PW91 predicts that a (111)-oriented film of magnesium stannide (thickness ≈ 12 Å, Hg substituted for the outermost Mg) has a calculated band gap of 0.00 eV.
PBE predicts that a (010)-oriented surface of Cu$_2$Ni (Immm, No. 71) (7.2 Å thick film) has a calculated band gap of 0.00 eV.
HSEsol predicts that a (11-20)-oriented surface of CdHgSe$_2$ (P3m1, No. 156) (6.6 Å thick film) has a calculated band gap of 2.07 eV.
PBEsol predicts that a (101)-oriented surface of As$_2$Co$_2$Eu (I4/mmm, No. 139) (7.4 Å thick film) has a calculated band gap of 0.00 eV.
r²SCAN gives a (010)-oriented film of Ag$_2$InSn (~10 Å thick, indexed on the ordered crystal's axes, outermost In replaced by Al) a calculated band gap of 0.00 eV.
Measurements on GaS (beta-GaS, hexagonal layered, P63/mmc) find a band gap of 2.44 eV (few layers, 10.3 nm, spectroscopic imaging ellipsometry). PBE+D3(BJ) predicts that a two-dimensional crystal of gallium(II) sulfide (P6$_3$mc, No. 186) (3-layer stack) has a calculated band gap of 1.86 eV.
PBE gives a two-dimensional crystal of Cr$_2$Se$_6$SiSn a calculated band gap of 0.76 eV.
PBE0@PBE gives a (11-20)-oriented surface of CuPt-ordered AsIn$_2$P (6.3 Å thick film) a calculated band gap of 1.67 eV.
HSE06@PBE gives lead metasilicate (Pm-3m, No. 221) a calculated band gap of 2.94 eV.
PBEsol gives a (001)-oriented surface of GeO$_4$Si (P2/c, No. 13) (4.7 Å thick film) a calculated band gap of 3.94 eV.
PBE+D3(BJ) predicts that a (010)-oriented surface of GeN$_2$OSi (Cc, No. 9) (11.4 Å thick film) has a calculated band gap of 2.38 eV.
PBE gives the (001) surface of MoCr2Ge6 (C222) (20.0 Å film) (remark: doubtful) a calculated band gap of 0.00 eV.
RPBE gives Sc4AlN5 (Immm) a calculated band gap of 0.26 eV.
HSE06@PBE predicts that a (11-20)-oriented surface of AlGa$_2$P$_3$ (P3m1, No. 156) (7.7 Å thick film) has a calculated band gap of 1.95 eV.
Experiment gives bulk Sn3N4 (γ, spinel, Fd-3m) a band gap of 1.6 eV (direct, approximate). HSE06 gives a (0001)-oriented surface of β-tin nitride (8.7 Å thick film) a calculated band gap of 0.86 eV.
In the lab, bulk AlMo3 (A15, Pm-3n) shows a band gap of 0 eV (a metal, no gap). r²SCAN gives a (010)-oriented surface of AlMo$_3$ (Immm, No. 71) (8.8 Å thick film) a calculated band gap of 0.00 eV.